Simulation summary

Mg3WAu12 (P4/mmm, no. 123) / SevenNet-l3i5 (machine-learned potential) / formation energy: -0.15 eV per atom
CdGa2SiO6 (R3, no. 146) / r²SCAN / formation energy: -2.04 eV per atom
AlB2-type VB2 / PET-OMat-S (machine-learned potential) / formation energy: -0.73 eV per atom; vs expt.: formation enthalpy -212.1 kJ/mol, or -0.7328 eV/atom (298 K, solute-solvent drop calorimetry)
LiAlC (P6_3/mmc, no. 194) / r²SCAN / theoretical smallest direct gap: 2.167 eV
6H-ZnS (P6_3mc, no. 186), -1% biaxial strain in the (10-10) plane / PBEsol / theoretical band gap: 2.13 eV; vs expt.: unstrained ZnS (6H, P63mc): band gap 3.84 eV
Ti2AgAl3 (P63/mmc) / HSE06 / density of states within about 0.4 eV of the Fermi level: 0.354 states/eV per atom / spin polarisation near the Fermi level: -36.20 % / largest spin moment on one atom: 0.719 μB
CoCuAs (P4/nmm, no. 129) / PBEsol / formation energy: -0.14 eV per atom
BiRuO3 (Pm-3m, no. 221) / PBEsol / density of states within about 0.2 eV of the Fermi level: 0.739 states/eV per atom / spin polarisation near the Fermi level: -36.91 % / largest spin moment on one atom: 0.639 μB
Pd2CuAl (P4/mmm, no. 123), on the lattice of Pd2CuIn / r2SCAN+rVV10 / theoretical band gap: 0.00 eV
ordered ScP0.8Sb0.2 (R-3m, no. 166) / vdW-DF2 / theoretical band gap: 0.00 eV
ScBr2I (C2/m, no. 12), +2.4% biaxial strain in the (001) plane, other dimensions held / r²SCAN (remark: doubtful) / electron effective mass: 1.96 electron masses
FePtPd3Ir3 (Pmm2) / r²SCAN / magnetic moment: 0.51 μB per atom